Computed values

formula & space group & system & method & remark & result & observed \\
\hline
As$_{4}$In$_{5}$Sb & I-4, #82 & - & PBEsol & - & bulk modulus 53 GPa & - \\
Ge$_{2}$ScZr$_{3}$ & P-4m2, #115 & - & r2SCAN & - & density of states within about 0.2 eV of the Fermi level 0.725 states/eV per atom; Drude plasma energy (mean over directions) 3.317 eV; Drude plasma energy (in the basal plane) 3.731 eV; Drude plasma energy (along c) 2.272 eV; resistivity times mean free path, ρλ (mean over directions) 15.60 10⁻¹⁶ Ω m²; resistivity times mean free path, ρλ (in the basal plane) 12.63 10⁻¹⁶ Ω m² & - \\
AgAl$_{2}$Cu$_{5}$ & P4/mmm, #123 & - & LDA & doubtful: it includes the strain energy of another functional's geometry & formation energy -0.14 eV per atom & - \\
MnNi$_{4}$ & I4/m, #87 & - & PBEsol & - & elastic constant C13 165.7 GPa; elastic constant C33 277.5 GPa; elastic constant C44 142.0 GPa; largest spin moment on one atom 3.099 μB; Poisson's ratio (Hill average) 0.292; longitudinal speed of sound in a polycrystal 6.094 km/s & Ni0.8Mn0.2 (alloy): ordered moment 0.98 μB (for Mn, 96 K, in 20 kOe field, neutron diffuse scattering) \\
K$_{2}$PdS$_{2}$ & Cmc2$_{1}$, #36 & - & r2SCAN & - & density 3.317 g/cm³; mean distance to the nearest neighbour 2.700 Å; lattice constant a 3.625 Å; lattice constant b 11.57 Å; lattice constant c 11.88 Å; mean distance from Pd to its 4 nearest neighbours 2.383 Å & - \\
Al$_{5}$As$_{7}$Ga$_{2}$ & R3m, #160 & - & r2SCAN & - & lowest optical phonon at the zone centre (negative if imaginary) 39.48 cm⁻¹; mean lattice thermal conductivity at 300 K 42.63 W/(m K); lattice thermal conductivity across the c axis at 300 K 49.44 W/(m K); lattice thermal conductivity along the c axis at 300 K 28.99 W/(m K); mean lattice thermal conductivity at 300 K with a single isotope of each element 43.04 W/(m K) & - \\
Pb$_{2}$S$_{3}$Se & Pm, #6 & - & r2SCAN & - & hole mass (harmonic mean over directions) 0.379 m_e; highest zone-centre vibration of the computed cell 482.6 cm⁻¹ & - \\
Cu$_{2}$MoTi & Imm2, #44 & at the lattice parameters of TiMoAl$_{2}$ & PBEsol+DMFT & - & theoretical band gap 0.00 eV & - \\
3R-silver aluminium oxide & - & (0001) plane strained biaxially by -1% & HSE06 & - & theoretical band gap 2.81 eV & unstrained AgAlO2 (3-layer polytype, R-3m): band gap 3.2 eV (powder, diffuse reflectance) \\
Pb$_{3}$S$_{2}$Se$_{4}$Sn$_{3}$ & C2, #5 & (010) plane strained biaxially by -1% & r2SCAN & - & lowest optical phonon at the zone centre (negative if imaginary) 14.82 cm⁻¹ & - \\
Ag4Br3I & I-42m & - & r2SCAN+D3(BJ)-ATM & - & hole mass (harmonic mean over directions) 0.600 m_e & - \\
MgCdCu2 & Fm-3m & - & r2SCAN & - & resistivity at 300 K 4.5 μΩ cm & - \\
Cd$_{3}$MgSeTe$_{3}$ & R3m, #160 & - & r2SCAN & - & mean electron effective mass 0.13 electron masses & - \\
Nb$_{2}$PtSi$_{2}$ & Immm, #71 & - & MS-PBEl & - & volume 15.2 Å³ per atom & - \\
CdGa$_{2}$O$_{4}$ (cadmium gallium oxide) & P-42m, #111 & biaxially strained by +2.4% in the (001) plane, cell otherwise fixed & HSE06 & - & theoretical smallest direct gap 2.983 eV & unstrained CdGa2O4 (Fd-3m): band gap 3.5 eV (powder, diffuse reflectance) \\
Ta2ZrTiN4 & P3m1 & - & PET-OMAD-S (machine-learned potential) & - & shear modulus (Hill average) 155.2 GPa; Young's modulus (Hill average) 392.0 GPa; elastic constant C11 497.8 GPa; elastic constant C12 166.1 GPa; elastic constant C13 162.9 GPa; elastic constant C33 501.2 GPa & - \\